[r2SCAN] Ge3Sn [P-4m2]: density ρ = 5.420 g/cm^3, mean NN distance = 2.530 Å, lattice constant a = 4.171 Å, unit-cell edge length c = 5.928 Å, average nearest-neighbor distance at the 4-coordinate Sn site = 2.620 Å
[PBEsol] LiF [Fm-3m]: atomic volume = 8 Å3/atom [experiment: volume = 8.17 Å³/atom (diffraction)]
[AM05] In [I4/mmm], +2% uniaxial strain parallel to [100]: mean density of states in a window of roughly ±0.2 eV centred on E_F = 0.441 states/eV per atom, average electron speed at the Fermi level = 15.27 10⁵ m/s, isotropically averaged Drude plasma energy = 10.81 eV, directionally averaged resistivity–mean free path product = 6.910 10⁻¹⁶ Ω m², σ (uniaxial, tension positive) = -0.041 GPa [experiment: unstrained In (I4/mmm): plasma energy = 10.9 eV (unrestricted Drude plus two-Lorentz fit)]
[PBE] titanium antimonide (TiSb2) [I4/mcm]: mean density of states in a window of roughly ±0.4 eV centred on E_F = 0.402 states/eV per atom
[PBE] beryllium zinc sulfide (BeZnS2) [P-4m2] (remark: doubtful): electron band mass = 0.43 m_0
[vdW-DF] cubic BaF2, +2.4% uniaxial strain parallel to [001]: energy relative to the unstrained structure = 2.793 meV per atom, σ (uniaxial, tension positive) = 1.851 GPa
[PET-OMAD-S (machine-learned potential)] strontium palladium phosphide (SrPd2P2) [Fmmm]: elastic modulus C44 = 65.23 GPa, Voigt-Reuss-Hill Poisson ratio ν_VRH = 0.296, aggregate compressional wave velocity V_P = 5.124 km/s, transverse wave speed c_T in a polycrystalline solid = 2.760 km/s, Debye characteristic temperature from elastic data = 355.7 K [experiment: SrPd2P2 (I4/mmm): Debye temperature = 302 K (single crystal, calorimetric, relaxation calorimetry)]
[PBEsol] lanthanum yttrium oxide (LaYO3) [P3m1], external pressure of 3 GPa: lattice constant a = 3.763 Å, unit-cell edge length c = 5.831 Å, density ρ = 6.405 g/cm^3, mean NN distance = 2.296 Å, shortest Y–neighbor distance in the first coordination shell = 2.192 Å, longest Y–neighbour distance in the first coordination sphere = 2.218 Å
[PBEsol] La3Zn2Ag intermetallic [P-3m1]: atomic volume = 26 Å3/atom
[MEAM (force field)] body-centered cubic Mo: atomic volume = 16 Å3/atom [experiment: volume = 15.58 Å³/atom (diffraction)]
[PET-OMAD-S (machine-learned potential)] CaCN2 [R-3m]: atomic volume = 14 Å3/atom [experiment: volume = 14.54 Å³/atom (diffraction)]
[r2SCAN] B2 RhAl [Pm-3m] (remark: without LO-TO splitting): ω_max(Γ) = 293 cm⁻¹